GGA-PBEsol run on YAgSb2 [P4/nmm] finished: atomic volume = 23.5 Å³/atom
r²SCAN run on Ga3K2 [I4/mmm, No. 139], neutral missing Ga atom (5-fold site), 30-atom cell finished: average outward displacement of the defect's nearest neighbors = -0.454 Å, largest atomic shift in the host crystal = 2.179 Å
r²SCAN run on ordered Mg0.75Cd0.25O [Pm-3m, No. 221] finished: crystallographic density D_x = 4.884 g cm⁻³, nearest-neighbor distance averaged over all atoms = 2.196 Å, cell length a = 4.393 Å, mean bond length at the Mg site for 6-fold coordination = 2.196 Å, mean bond length at the Cd site for 6-fold coordination = 2.196 Å
r2SCAN+D4 run on ordered Rb0.5K0.5Ba3 [P-6m2, No. 187] finished: density of states within about 0.4 eV of the Fermi energy = 1.530 states/eV per atom
GGA-PBEsol run on (10-10)-oriented Sn3SeTe2 surface [P-3m1, No. 164], 7.6 Å film finished: nearest-neighbor distance averaged over all atoms = 2.873 Å, film thickness (nucleus to nucleus) = 7.105 Å, shortest interatomic distance d_min = 2.776 Å
GGA-PBE run on (100)-oriented FeNiRbAs2 surface [I-4m2, No. 119], 5.7 Å film (remark: doubtful) finished: nearest-neighbor distance averaged over all atoms = 2.535 Å, film thickness (nucleus to nucleus) = 4.588 Å, shortest interatomic distance d_min = 2.238 Å
GGA-PBEsol run on (110)-oriented chalcopyrite AlAgSe2 surface, 6.3 Å film finished: VBM depth below vacuum = 5.84 eV
GGA-PBE run on ordered Ge1.5Si1.5N4 [R-3m, No. 166], neutral missing Si atom (6-fold site), 28-atom cell, from the pure elements finished: E_form = 9.03 eV
GGA-PBEsol run on InBi2SbS2Te4, substitutional Mg on the Bi site (site 2 of 2) in a sheet, 1 in 4 finished: substitution energy = -0.54 eV
GGA-PBE run on TiPt8 [I4/mmm] finished: cell length a = 8.409 Å, c = 3.942 Å [measured: a = 8.312, c = 3.897 Å (diffraction)]
MS2 run on B2 ZnY finished: density of states within about 0.4 eV of the Fermi energy = 0.859 states/eV per atom
GGA-PBE run on AlIn3P3As [R3m, No. 160] finished: cell length a = 8.327 Å, c = 10.23 Å
rigid-ion Morse (force field) run on karrooite (Ti2MgO5), (001) surface plane, 15.0 Å film finished: specific surface energy = 1.41 J m⁻²
rev-vdW-DF2 run on 3R-NbS2 [R3m], sheet, 5 layers finished: density of states within about 0.2 eV of the Fermi energy = 0.892 states/eV per atom
PBE+D3 run on SbSBr [Pnma], P substituting for S, 1 in 8 (remark: doubtful: the moment doesn't fit the electron count, so bands are partly filled on this k-mesh) finished: calculated largest E_g near the Fermi energy = 1.197 eV, calculated E_gap (HOMO-LUMO) = 0.000 eV [measured: undoped SbSBr (Pnma): band gap = 2.2 eV]
PET-OMat-S (machine-learned potential) run on Zn3SeTe2 [P3m1], neutral Te-on-Se antisite, 24-atom cell, from the pure elements finished: E_form = 0.37 eV
GGA-PBE run on Ga2SbBi [R3m], neutral Ga vacancy (next to 3 Bi and 1 Sb), 28-atom cell finished: density of states within about 0.4 eV of the Fermi energy = 0.290 states/eV per atom
r²SCAN run on AlGaS2Te [Imm2] finished: cell length a = 7.106 Å, cell length b = 7.129 Å, c = 10.19 Å
GGA-PBE run on CdIn2Se4 [I-42m] finished: cell length a = 5.876 Å, c = 12.12 Å, crystallographic density D_x = 5.222 g cm⁻³, nearest-neighbor distance averaged over all atoms = 2.645 Å, shortest interatomic distance d_min = 2.638 Å [measured: CdIn2Se4 (P-42m): density = 5.54 g/cm³ (direct experimental density, not x-ray)]
GGA-PBE run on ordered Cd0.5Mg0.5Te [P3m1, No. 156], substitutional In on the Cd site, 11.1% In finished: cell length a = 4.663 Å, c = 7.596 Å, mean distance between the dopant and its 4 nearest neighbours = 2.982 Å, relative change in mean atomic volume = 1.097 %
GGA-PBE run on rhombohedral TiBaO3 finished: total (electronic + ionic) dielectric constant = 31.8 [measured: static permittivity = 500 (trigonal, 173 to 203 K, approximate, below 1e8 Hz)]
LDA run on ZrSi2 [Cmcm], (001) surface, 9.2 Å film (remark: doubtful: it includes the strain energy of another functional's geometry) finished: specific surface energy = 1.86 J m⁻²
LAK run on C40 CrSi2 [P6222], (0001) surface, 10.5 Å film (remark: doubtful) finished: WF = 4.14 eV [measured: CrSi2 (P6222): work function = 3.9 eV (approximate mid-value of reported values)]
r²SCAN run on Nb13Ta2C6N9 [Cm, No. 8], far pair finished: cell length a = 7.722 Å, cell length b = 8.979 Å, c = 10.03 Å, minimum Ta–Ta separation = 5.162 Å
GGA-PBE run on Al2GaAs3 [I-4m2, No. 119] finished: cell length a = 4.062 Å, c = 17.18 Å
r²SCAN run on Cd4As2S [P3m1], (11-20) surface, 8.9 Å film finished: VBM depth below vacuum = 5.28 eV
GGA-PBE run on (110)-oriented AgNi surface [Pm-3m, No. 221], 4.2 Å film finished: density of states within about 0.2 eV of the Fermi energy = 1.671 states/eV per atom, largest local magnetic moment (spin contribution) = 0.555 μB
PBE+D3(BJ) run on MoWSSe3 [P3m1, No. 156], substitutional Sb on the Mo site, 1 in 4 (remark: doubtful) finished: total spin magnetic moment of the cell = 0.183 μB, largest local magnetic moment (spin contribution) = 0.042 μB
PBE+D4 run on nevskite (BiSe), neutral antisite Bi on the Se sublattice (site 3 of 3), 36-atom cell, Bi-rich (remark: doubtful: it includes the strain energy of another functional's geometry) finished: E_form = 0.16 eV
r²SCAN run on SrTe, (001) film, about 13 Å thick, with Ca for the outermost Sr finished: calculated lowest direct band-gap energy E_dir = 2.275 eV
r²SCAN run on hexagonal LaCl3 [P63/m], neutral La vacancy, 24-atom cell finished: total spin magnetic moment of the cell = 3 μB, largest local magnetic moment (spin contribution) = 0.326 μB
GGA-PBEsol run on (111)-oriented Fe surface [Fm-3m, No. 225], 3.9 Å film (remark: doubtful) finished: specific surface energy = 2.91 J m⁻² [measured: Fe (phase not stated): mean surface energy = 2 J/m² (at elevated temperature)]